Simulation summary

Crystal & Space group & Method & Calculated smallest direct band-gap energy E$_{g}$,dir [eV] & expt. \\
\hline
ClNbO$_{8}$Pb$_{2}$Se$_{2}$ & P2$_{1}$, No. 4 & HSE06+D3 & 3.76 & - \\
Ba2YInSe5 & Cmc21 & PBE & 1.17 & band gap 2.31 eV (powder, diffuse reflectance) \\